Simulation summary

[HSE] PbMgSn3Se2Te3 (space group Amm2, orthorhombic), -1% biaxial strain in the (001) plane: computed smallest direct gap = 0.504 eV
[rVV10] SiSe2 (space group C2221, orthorhombic): computed smallest direct gap = 1.712 eV
[HSE] Li3AsO4 (space group P-43n), -3% biaxial strain in the (001) plane: computed smallest direct gap = 6.114 eV, median energy of the optical transitions = 12.69 eV, energy relative to the unstrained cell = 9.879 meV/atom, mean in-plane stress, positive in tension = -5.098 GPa
[HSE06+D3(BJ)] C30H32N2O2 (space group P-1, triclinic), at 3 GPa (remark: doubtful: the cell isn't fully relaxed): computed smallest direct gap = 1.506 eV
[SCAN0] hexagonal GeSb4Te7 (space group P-3m1, trigonal), +1.5% shear strain between [0001] and [1-100]: computed smallest direct gap = 1.104 eV
[r²SCAN+rVV10] C18H22Al2O4Se2 (space group P-1, triclinic), at 3 GPa: computed smallest direct gap = 3.711 eV
[WC] NaSrHfNbO6 (space group F-43m): computed smallest direct gap = 2.381 eV
[GGA-PBEsol] Au2GaAsSe4 (space group I-4): computed smallest direct gap = 0.722 eV
[r²SCAN] Rb2SiSb2 (space group Ibam, orthorhombic), +0.5% biaxial strain in the (010) plane: computed smallest direct gap = 1.035 eV
[DD-r²SCANH] Y2Ga4ScAlN8 (space group Amm2, orthorhombic), -3% uniaxial strain along [001], other dimensions held: computed smallest direct gap = 3.334 eV, median energy of the optical transitions = 7.832 eV
[SCAN0] KAgCrO4 (space group I-4): computed smallest direct gap = 4.295 eV
[DFT-LDA] SrBi2O6 (space group P-31m, trigonal), +2% uniaxial strain along [11-20]: computed smallest direct gap = 1.393 eV
[GGA-PBEsol] scheelite-type SrMoO4 (space group I41/a, tetragonal), at 4 GPa: computed smallest direct gap = 3.712 eV
[TASK] Pb3SSeTe (space group Imm2): computed smallest direct gap = 1.338 eV
[HSE] Li10SiP2Se12 (space group P42mc, tetragonal), +0.5% uniaxial strain along [100]: computed smallest direct gap = 2.569 eV, energy relative to the unstrained cell = 0.045 meV/atom, uniaxial stress, positive in tension = 0.125 GPa
[PBEsol+D3(BJ)] Hg2Zn5S7 (space group R3m, rhombohedral): computed smallest direct gap = 0.340 eV
[HSE] zircon-type YVO4, +1% biaxial strain in the (100) plane: computed smallest direct gap = 4.523 eV, hole mass (harmonic mean over directions) = 4.106 m_e, energy relative to the unstrained cell = 2.459 meV/atom, mean in-plane stress, positive in tension = 3.148 GPa [expt.: unstrained YVO4 (I41/amd): optical gap = 4.0 eV (absorption edge, approximate)]
[DFT-LDA] Mg3Pb4S3Se4 (space group R3m), +3.38% shear strain between [11-20] and [0001]: computed smallest direct gap = 0.739 eV
[HSE] BaIrRhO6 (space group P312, trigonal), at 2 GPa (remark: doubtful): computed smallest direct gap = 0.584 eV
[HSE] Cd2Hg2Te3S (space group P1, triclinic), -1% uniaxial strain along [001]: computed smallest direct gap = 0.711 eV, energy relative to the unstrained cell = 0.271 meV/atom, uniaxial stress, positive in tension = -0.251 GPa
[DFT-LDA] SnCdSe2 (space group P3m1, trigonal): computed smallest direct gap = 0.677 eV
[WC] Cs2NaNF6 (space group Fm-3m, cubic): computed smallest direct gap = 2.998 eV
[RS-DDH] Sr2ZnO2I2 (space group C2/m, monoclinic): computed smallest direct gap = 5.194 eV
[GW (G₀W₀@r²SCAN)] coesite (SiO2) (space group C2/c, monoclinic), -2% biaxial strain in the (100) plane: computed smallest direct gap = 9.465 eV, median energy of the optical transitions = 17.19 eV [expt.: unstrained SiO2 (P42/mnm): optical gap = 8.75 eV (single crystal, 290 K, optical absorption threshold)]
[HSE12s] Ta3N5 (space group Cmcm), -1.5% uniaxial strain along [001]: computed smallest direct gap = 2.495 eV
[optB86b-vdW] InAl3P2SbAs (space group Cm, monoclinic), +2% biaxial strain in the (100) plane: computed smallest direct gap = 0.692 eV
[GLLB-SC] Cd3Hg2Zn3S8 (space group P3m1, trigonal), -1% uniaxial strain along [0001]: computed smallest direct gap = 1.589 eV
[HSE] Mg2LuSbO6 (space group R3, rhombohedral): computed smallest direct gap = 5.410 eV, hole mass (harmonic mean over directions) = 2.591 m_e
[HSE] Ba2SrPbTe4 (space group P2/m, monoclinic): computed smallest direct gap = 2.631 eV
[HSE06+D3(BJ)] stibnite Sb2S3 (space group Pnma, orthorhombic), -0.75% uniaxial strain along [001]: computed smallest direct gap = 1.970 eV [expt.: unstrained Sb2S3 (Pnma): smallest direct gap = 1.72 eV (single crystal, optical absorption)]
[GW (G₀W₀@r²SCAN)] C3H20Cl2N2O5Pt (space group P-1, triclinic): computed smallest direct gap = 4.758 eV
[DD-PBE0] C14H14Cl2ZnN2O (space group P-1), on the lattice of C14H14Cl2HgN2O: computed smallest direct gap = 4.140 eV